HSE06+D3 gives orthorhombic Al1 Bi1 S3 (space group Ama2) a volume per atom of 24.3 Å^3/atom.

r²SCAN predicts that tetragonal Eu1 Ge4 In2 Ir4 (space group I-42m) has a volume per atom of 19.1 Å^3/atom.

r²SCAN+D4 gives triclinic Ag4 F48 P1 Ta7 (space group P1) a volume per atom of 14.2 Å^3/atom.

r²SCAN gives Ru4Rh5 (space group I4/mmm) a volume per atom of 13.6 Å^3/atom.

Experimentally, Al1 Ge1 Y1 (Cmcm) has a volume of 20.31 Å³/atom (diffraction). r²SCAN gives orthorhombic Al1 Ge1 Y1 (space group Cmcm) a volume per atom of 20.3 Å^3/atom.

r²SCAN gives rhombohedral Hf3 N8 Sc5 (space group R-3m) a volume per atom of 11.4 Å^3/atom.

r²SCAN predicts that orthorhombic Cu1 Ge3 Sr1 (space group Cmmm) has a volume per atom of 20.5 Å^3/atom.

r²SCAN predicts that Cs24Pr8InSb15O48 (space group P3m1) has a volume per atom of 23.5 Å^3/atom.

HSE predicts that orthorhombic Bi1 La3 O7 (space group Cmcm) has a volume per atom of 15.8 Å^3/atom.

r²SCAN predicts that orthorhombic Ce2 Ga3 Ni4 (space group Cmce) has a volume per atom of 15.8 Å^3/atom.

r²SCAN+rVV10 gives rhombohedral C1 N4 Ti5 (space group R-3m) a volume per atom of 9.6 Å^3/atom.

r²SCANh predicts that Zn8Ti7GeN16 (space group P1) has a volume per atom of 11.8 Å^3/atom.

When Mo (Im-3m) is measured, the volume is 15.57 Å³/atom (diffraction). r²SCAN+rVV10 predicts that cubic Mo (space group Pm-3n) has a volume per atom of 15.8 Å^3/atom.

Experiment gives Cu1 In1 Te2 (I-42d) a volume of 29.33 Å³/atom (diffraction). r²SCANh predicts that tetragonal Cu1 In1 Te2 (space group I-42d) has a volume per atom of 30.2 Å^3/atom.

Experimentally, Ba2ZrO4 (I4/mmm) has a volume of 17.16 Å³/atom (diffraction). HSE predicts that Ruddlesden-Popper Ba2ZrO4 (space group I4/mmm) has a volume per atom of 16.8 Å^3/atom.

r²SCAN gives monoclinic Al16 Ga7 In8 Mn1 O48 (space group C2) a volume per atom of 11.6 Å^3/atom.

Experiment gives CoTa2O6 (P42/mnm) a volume of 11.43 Å³/atom (diffraction). r²SCAN+U predicts that trirutile CoTa2O6 has a volume per atom of 11.5 Å^3/atom.

r²SCAN+rVV10 gives orthorhombic Bi2 Yb1 (space group Cmcm) a volume per atom of 29.2 Å^3/atom.

r²SCAN+rVV10 predicts that Ba4Zr3TiO12 (space group P4/mmm) has a volume per atom of 14.2 Å^3/atom.

r²SCANh predicts that triclinic Ge7 O40 S1 Sn24 (space group P1) has a volume per atom of 16.8 Å^3/atom.

r²SCAN+U gives cubic Mo2 O4 Zn1 (space group Fd-3m) a volume per atom of 12.0 Å^3/atom.

r²SCAN gives tetragonal Al8 Hf2 Ni1 (space group P4/mmm) a volume per atom of 16.2 Å^3/atom.

vdW-DF-cx gives monoclinic O16 P3 Sb4 Te1 (space group Cm) a volume per atom of 14.4 Å^3/atom.

r²SCAN predicts that cubic Fe31 Sr1 (space group Fm-3m) has a volume per atom of 12.2 Å^3/atom.